Simulation summary

monoclinic magnesium metavanadate (MgV₂O₆) in C2/m; HSE06; wavenumber of the most intense infrared band (HSE06) 551 cm⁻¹; band strength A of the most intense infrared absorption with the HSE06 hybrid functional 3322 km/mol per formula unit; volume-normalised total infrared band strength at the HSE06 level 78.40 km/mol per Å³; HSE06-calculated ratio of the strongest infrared line's strength to the summed strength of all lines 36 %; HSE06 maximum zone-center phonon frequency without the non-analytical term correction 1058 cm⁻¹; vs experiment: highest zone-centre phonon = 925 cm⁻¹ (powder, Raman)
monoclinic Sr₂La₂Mg₂TaSbO₁₂ in P2₁; HSE06 (remark: with a line 88% as strong at 279 cm⁻¹); wavenumber of the most intense infrared band (HSE06) 330 cm⁻¹
triclinic Ag₇MgAl₇RuF₃₂ in P1; HSE06 (remark: with a line 90% as strong at 601 cm⁻¹); wavenumber of the most intense infrared band (HSE06) 316 cm⁻¹
triclinic NaMg₆AlGe₃O₁₃(OH)F in P1̄; HSE06 (remark: with a line 81% as strong at 807 cm⁻¹); wavenumber of the most intense infrared band (HSE06) 526 cm⁻¹
Rb2CaF4 in I4/mmm; HSE06; wavenumber of the most intense infrared band (HSE06) 412 cm⁻¹; band strength A of the most intense infrared absorption with the HSE06 hybrid functional 436 km/mol per formula unit; volume-normalised total infrared band strength at the HSE06 level 9.68 km/mol per Å³; HSE06-calculated ratio of the strongest infrared line's strength to the summed strength of all lines 32 %; HSE06 maximum zone-center phonon frequency without the non-analytical term correction 412 cm⁻¹